{"formula": "KAu2PSe4", "sg": "I222", "case": "at 1.5 GPa", "xc": "HSE06", "remark": "without LO-TO splitting", "top zone-centre optical mode [1/cm]": 445}
{"formula": "AgCd2BO4", "sg": "I-42m", "xc": "HSE12", "calculated electronic band gap [eV]": 1.89}
{"formula": "LiScRhP", "sg": "F-43m", "xc": "PET-MAD-S 1.6 (machine-learned potential)", "polycrystalline longitudinal elastic wave velocity vl [km s⁻¹]": 5.753, "transverse wave speed cT in a polycrystalline solid [km s⁻¹]": 2.713, "θD^el [K]": 376.8}
{"formula": "ordered Mg0.4Cd0.6S0.8Se0.2", "sg": "R3m", "case": "+1.5% biaxial strain in the (10-10) plane", "xc": "PBEsol", "cell volume per atom [Å³ per atom]": 24.8}
{"formula": "Ti4Si3Pd", "sg": "P4/mmm", "xc": "PBEsol", "lowest q = 0 optical phonon frequency ν_opt (minus sign if imaginary) [1/cm]": 78.57}
{"formula": "CsGeSe3", "sg": "P-1", "xc": "r2SCAN", "E_form [eV per atom]": -0.74}
{"formula": "Sr3Ga3Ge2SbO14", "sg": "P321", "case": "+1.5% biaxial strain in the (0001) plane", "xc": "r2SCAN", "a-axis lattice constant [Å]": 8.506, "cell length c [Å]": 5.072, "calculated density [g/cm³]": 5.032, "average nearest-neighbor distance ⟨dNN⟩ [Å]": 1.896, "shortest Ga–X distance (X in the first shell) [Å]": 1.834, "longest Ga–neighbour distance in the first coordination sphere [Å]": 1.875}
{"formula": "BaFCl", "sg": "P-6m2", "xc": "r2SCAN", "cell volume per atom [Å³ per atom]": 24.7, "lab value": "BaFCl (P4/nmm): volume 23.56 Å³/atom (diffraction)"}
{"formula": "Cd4SnS5", "sg": "I4/mmm", "xc": "PET-MAD-S 1.6 (machine-learned potential)", "lowest q = 0 optical phonon frequency ν_opt (minus sign if imaginary) [1/cm]": 42.74}
{"formula": "CaTiF6", "sg": "Fm-3m", "case": "-1% uniaxial strain along [110]", "xc": "r2SCAN", "calculated lowest direct bandgap [eV]": 5.392}
{"formula": "SrMgZnAl", "sg": "F-43m", "case": "at 1.5 GPa", "xc": "PBEsol", "remark": "without LO-TO splitting", "top zone-centre optical mode [1/cm]": 232}
{"formula": "MgBiO3", "sg": "R-3", "xc": "r2SCAN+D4", "CBM effective mass [m_0]": 0.68}